formula	symmetry	case	theory	result	expt.
orthorhombic Mo4RuAl6B4	Immm	spin-orbit: if heavy	r²SCAN	phonon-limited resistivity at 300 K along the best direction 16.26 μΩ cm; ratio of the highest to the lowest resistivity by direction 12.88; phonon-limited resistivity at 77 K by Ziman's formula in r2SCAN, with any correction for spin-orbit coupling 2.60 μΩ cm; rise of the phonon-limited resistivity with temperature at 300 K in r2SCAN, with any correction for spin-orbit coupling 0.435 % per K; Drude lifetime of the electrons at 300 K in r2SCAN, with any correction for spin-orbit coupling 24.2 fs; plasma energy in r2SCAN, with any correction for spin-orbit coupling 2.59 eV	-
Tl3VO4	Imm2	-	r2SCAN+rVV10	shear modulus 14 GPa; Young's modulus 36 GPa	-
orthorhombic BaGa2Si4	Cmc21	(112) face	r²SCAN	surface energy 1.0 J/m2	-
Ni13O14	R-3	(10-11) surface	r²SCAN	work function 5.1 eV	-
monoclinic KNa3Ca2Si2S8	P2	temperature: 300	Boltzmann equation in r2SCAN	mean lattice thermal conductivity in r2SCAN at 300 K 0.79 W/(m K); lattice thermal conductivity in its worst direction at 300 K by the Boltzmann equation in r2SCAN 0.48 W/(m K); ratio of the best direction's lattice thermal conductivity to the worst's at 300 K by the Boltzmann equation in r2SCAN 2.13; mean width of the phonons, as a share of their frequency, at 300 K by the Boltzmann equation in r2SCAN 7.11 %; share of the lattice thermal conductivity that is tunnelling between modes at 300 K by the Boltzmann equation in r2SCAN 42.61 %	-
BeZrSe	P-3m1	-	GGA-PBEsol	formation energy -0.7 eV/atom	-
tetragonal BaLa2MnSe5	I4/mcm	-	r²SCAN	density 5.73 g/cm³; energy above competing phases 1 meV/atom; cohesive energy 4.92 eV/atom	-
orthorhombic Sc4NiB6	Cmmm	(010) face, no spin	r²SCAN	surface energy 1.8 J/m2	-
tetragonal BeGa2O4	I-42d	temperature: 300	Boltzmann equation in r2SCAN	mean lattice thermal conductivity at 300 K by the Boltzmann equation in r2SCAN 24.95 W/(m K); lattice thermal conductivity in r2SCAN at 300 K in the worst direction 24.2 W/(m K); ratio of the best direction's lattice thermal conductivity to the worst's at 300 K by the Boltzmann equation in r2SCAN 1.09; mean width of the phonons, as a share of their frequency, at 300 K by the Boltzmann equation in r2SCAN 0.62 %; share of the lattice thermal conductivity that is tunnelling between modes at 300 K by the Boltzmann equation in r2SCAN 1.48 %	-
monoclinic Mg2AlF7	C2/m	-	r²SCAN	bulk modulus 59 GPa	-
Li2Zn4O5	Pnnm	-	r²SCAN	formation energy -1.7 eV/atom	-
monoclinic U2Mo2C3	C2/m	(201) face	GGA-PBEsol	surface energy 2.5 J/m2	-
L21 Ru2TiGe	-	temperature: 300	Boltzmann equation in r2SCAN	mean width of the phonons, as a share of their frequency, at 300 K by the Boltzmann equation in r2SCAN 0.28 %; share of the lattice thermal conductivity that is tunnelling between modes at 300 K by the Boltzmann equation in r2SCAN 0.46 %	-
tetragonal Ni6Be5Zn3	P4/mmm	-	r²SCAN	density 7.15 g/cm³; energy above competing phases 24 meV/atom; cohesive energy 4.02 eV/atom; states at Fermi level 0.35 per eV per atom	-
monoclinic Li2NiHfO4	P2/m	-	r2SCAN+U	shear modulus 67 GPa; Young's modulus 169 GPa	-
hexagonal LaNb3O6	P6322	-	r²SCAN	bulk modulus 164 GPa	-
MgZn4O5	P21	-	HSE	computed band gap 3.1 eV	Mg0.2Zn0.8O (wurtzite, P63mc): band gap 3.58 eV (film, 300 K, UV-Vis transmittance and reflectance)
orthorhombic Gd6Si3B	Amm2	(001) face	r²SCAN	surface energy 1.1 J/m2	-
cubic diiridium phosphide (Ir2P)	Fm-3m	(100) face	r²SCAN	surface energy 2.0 J/m2	-
orthorhombic dimolybdenum boride (Mo2B)	Fddd	-	r²SCAN	density 9.23 g/cm³; energy above competing phases 31 meV/atom; cohesive energy 6.12 eV/atom; states at Fermi level 0.60 per eV per atom	Mo2B (I4/mcm): density 9.3 g/cm³
tetragonal Be6GeO8	I-42m	-	r²SCAN	density 3.62 g/cm³; energy above competing phases 64 meV/atom; cohesive energy 5.98 eV/atom	-
tetragonal CoMn4N5	I4/m	-	r²SCAN	formation energy -0.4 eV/atom	-
orthorhombic NaCuSi	Pnma	-	r2SCAN, from the optical spectrum	plasma energy of the free electrons 3.68 eV	-
orthorhombic aluminium monosulfide (AlS)	Imm2	-	a fit to the RPA's screening (on r2SCAN's bands)	inverse range of the screening 1.17 Å⁻¹	-